DFT results

r2SCAN+rVV10 predicts that LiBeP in P4/nmm has a calculated Kane energy parameter of the lowest vertical band-to-band transition of 0.02 eV. r2SCAN+rVV10 gives Ga4La in #139 a net spin moment of 0.00 μB per atom. r2SCAN+rVV10 gives RbSbB6O12 in #198 an average volume per atom of 12.4 A^3/atom. r2SCAN gives SrBeAsP in P21/m a net spin moment of 0.00 μB per atom. r2SCAN gives K2NaS3C3N3 in #146 (remark: with a line 92% as strong at 133 cm⁻¹) a Raman shift of the strongest line above 50 cm⁻¹ of 120 cm-1. r2SCANh predicts that Al2InLa3H18 in #147 has a net spin moment of 0.00 μB per atom. r2SCAN predicts that Pd2Li3 in #166 has an intrinsic resistivity at 300 K of 9.2 μΩ cm. r2SCAN+rVV10 predicts that AlTcSi in #129 has an energy separation between the highest and second-highest valence bands at the VBM k-point of 0.09 eV, a closest approach in energy of the next band to the lowest conduction band in the vicinity of the CBM of 1.65 eV, a closest approach in energy of the top valence band to the next lower band around the VBM of 0.07 eV, an average effective mass of the heavier carrier of 0.62 m₀ and an e–h directional contrast of 18.1. LDA gives ordered Zr0.5Ti0.5O2 in #29 a calculated smallest direct band-gap energy Eg,dir of 3.24 eV. When Zr0.5Ti0.5O2 (alloy, Pbcn) is measured, the band gap is 3.65 eV (diffuse reflectance at room temperature). r2SCAN gives potassium hexatitanate (K2Ti6O13) in #12 a D_calc of 3.30 g cm⁻³, an energy above the lowest-energy combination of other phases of 36 meV/atom and an atomization energy per atom of 6.34 eV per atom. HSE06 predicts that cubic double perovskite InKCs2Cl6 has a calculated smallest direct band-gap energy Eg,dir of 5.18 eV. r2SCAN predicts that RbCdScTe3 in Cmcm has an average volume per atom of 34.4 A^3/atom.